First-principles data

* rhombohedral platinum carbide (PtC) (R-3m, rhombohedral): LDA (remark: doubtful: it includes the strain energy of another functional's geometry) ΔH$_{f}$ 1.10 eV per atom
* cubic PdPt$_{3}$In$_{4}$ (Im-3m, cubic), +1.5% [110] uniaxial strain, lateral dimensions fixed: GGA-PBEsol DOS near E$_{F}$ (about ±0.2 eV) 0.359 states/eV per atom, E(ε) − E(0) 2.587 meV/atom, σ$_{uniaxial}$ (tensile > 0) 3.022 GPa
* tetragonal Ca$_{2}$MnO$_{3}$Br (P4/nmm, tetragonal): rVV10 (remark: not the ground state) elastic constant C$_{13}$ 31.18 GPa, elastic constant C$_{33}$ 51.26 GPa, elastic constant C$_{44}$ 26.47 GPa, max. atomic spin moment m$_{s}$ 3.229 Bohr magnetons, ν$_{VRH}$ 0.252
* tetragonal Ni$_{4}$Cu$_{3}$Zn (I4/mmm, tetragonal), biaxial ε$_{∥}$ = -2.4%, (100) plane: r²SCAN E(ε) − E(0) 16.28 meV/atom, mean biaxial stress (tension positive) -10.28 GPa
* triclinic Cu$_{4}$Hg$_{2}$SiGeS$_{4}$Se$_{4}$ (P1, triclinic), at 2 GPa: HSE volume per atom 20.8 Å^3/atom
* monoclinic La$_{2}$Pd$_{2}$Au$_{3}$ (C2/m, monoclinic), biaxial ε$_{∥}$ = -0.75%, (010) plane: PBEsol+DMFT maximum dynamically screened moment of a d shell in the paramagnetic state 0.006 Bohr magnetons, maximum instantaneous local moment of a d shell 0.693 Bohr magnetons, quasiparticle mass enhancement factor m*/m$_{b}$ 1.005
* wurtzite-stannite Cu$_{2}$HgGeS$_{4}$, biaxial ε$_{∥}$ = +1.5%, (010) plane: MACE-MPA-0 (machine-learned potential) volume per atom 20.9 Å^3/atom; vs measured: unstrained Cu2HgGeS4 (I-42m): volume = 19.84 Å³/atom (diffraction)
* copper(II) chloride (CuCl$_{2}$), two-dimensional structure: LDA work function φ 6.53 eV
* monoclinic Au$_{3}$Cd$_{2}$AsO$_{6}$ (C2/m, monoclinic), in the unit cell of Ag$_{3}$Cd$_{2}$AsO$_{6}$: vdW-DF3-opt2 DOS near E$_{F}$ (about ±0.4 eV) 0.189 states/eV per atom
* Sn2GeS3 (C2/c): GGA-PBEsol volume per atom 22.1 Å^3/atom
* tetragonal SrAu$_{2}$GaAl (I-4m2, tetragonal): RPA@r2SCAN ΔH$_{f}$ -0.58 eV per atom
* tetragonal RhPd$_{4}$Zn$_{5}$ (P4/mmm, tetragonal), uniaxially strained by +3% along [001]: r²SCAN average transverse strain -1.189 %
* monoclinic ScBi$_{2}$SeS$_{3}$Cl (Cm, monoclinic), biaxial ε$_{∥}$ = +0.75%, (001) plane: HSE longest Cl bond length in the first coordination shell 4.174 Å, strain along the (001) plane normal -0.520 %
* Co2PtNi (Pmma), at 4 GPa: GGA-PBEsol volume per atom 11.5 Å^3/atom
* monoclinic tin monosulfide (SnS) (P2$_{1}$/m, monoclinic), in the unit cell of SnSe: M06-SX calculated E$_{g}$ (direct) 1.852 eV, direction-averaged hole mass m$_{h}$ (harmonic mean) 0.316 m_0; vs measured: unstrained SnS (orthorhombic, Pnma): smallest direct gap = 1.3 eV (bulk), hole mass = 0.95 m_e (density-of-states)
* orthorhombic MnAlB (Cmmm, orthorhombic): r²SCAN DOS near E$_{F}$ (about ±0.2 eV) 0.369 states/eV per atom
* trigonal BaMgAg$_{2}$P$_{2}$O$_{8}$ (P-3, trigonal): LDA (remark: doubtful) direction-averaged hole mass m$_{h}$ (harmonic mean) 1.628 m_0
* monoclinic MnCrB$_{8}$ (P2/m, monoclinic): GGA-PBEsol v$_{L}$ (polycrystal) 11.87 km s⁻¹, S-wave velocity of the polycrystalline material 7.629 km s⁻¹, θ$_{D}$ from elastic constants 1294 K
* tetragonal C$_{4}$H$_{12}$Cl$_{2}$CoN$_{20}$ (P4nc, tetragonal), at 16 GPa: GGA-PBEsol volume per atom 7.4 Å^3/atom; vs measured: C4H12Cl2CoN20 (P4nc) at ambient pressure: volume = 10.23 Å³/atom (153 K, diffraction)
* Ge2Si11C (Imm2), at 3 GPa: r²SCAN a-axis length 3.719 Å, length of lattice vector b 3.723 Å, unit-cell parameter c 37.01 Å, density 3.021 g cm⁻³, mean NN distance 2.266 Å, d$_{min}$(Ge–first shell) 2.333 Å
* monoclinic SrCa$_{3}$O$_{12}$ (C2, monoclinic): SevenNet-l3i5 (machine-learned potential) (remark: without LO-TO splitting) highest-frequency Γ mode without LO–TO splitting 876 cm^-1
* tetragonal Ba$_{2}$GaNbO$_{6}$ (P4/mmm, tetragonal): MACE-MPA-0 (machine-learned potential) bulk modulus B 136 GPa
* hexagonal tungsten mononitride (WN) (P6$_{3}$mc, hexagonal), biaxial ε$_{∥}$ = +1.6%, (0001) plane: LDA DOS near E$_{F}$ (about ±0.4 eV) 0.369 states/eV per atom
* Li3PSe4 (Pmn21), -2.4% biaxial strain in the (010) plane: r²SCAN (remark: doubtful) effective mass of electrons 0.87 m_0